Calculated properties

## trigonal Ag₂AlGaS₄ [#156], 2:2 superlattice
DFT-HSE06 results
density: 4.896 g/cm³
mean distance to the nearest neighbour: 2.429 Å
lattice constant a: 3.547 Å
lattice constant c: 27.43 Å
mean distance from Al to its 6 nearest neighbours: 2.429 Å
mean distance from Ga to its 6 nearest neighbours: 2.455 Å

## orthorhombic ZrScCu₄Ag₆ [#25], 1:1 superlattice
DFT-r2SCAN results
density: 8.868 g/cm³
mean distance to the nearest neighbour: 2.669 Å
lattice constant a: 5.046 Å
lattice constant b: 5.362 Å
lattice constant c: 7.181 Å
mean distance from Sc to its 16 nearest neighbours: 3.066 Å

## Hf2Al3 [Fdd2]
DFT-r2SCAN results
density: 8.127 g/cm³
mean distance to the nearest neighbour: 2.709 Å
lattice constant a: 9.479 Å
lattice constant b: 13.75 Å
lattice constant c: 5.494 Å
mean distance from Hf to its 13 nearest neighbours: 3.059 Å
measured: density 8.036 g/cm³ (X-ray), a = 9.529, b = 13.763, c = 5.522 Å (on the paper's own axes)

## ZrPd2Zn [P63/mmc]
DFT-r2SCAN results
density: 9.029 g/cm³
mean distance to the nearest neighbour: 2.648 Å
lattice constant a: 4.285 Å
lattice constant c: 8.546 Å
mean distance from Zn to its 6 nearest neighbours: 2.585 Å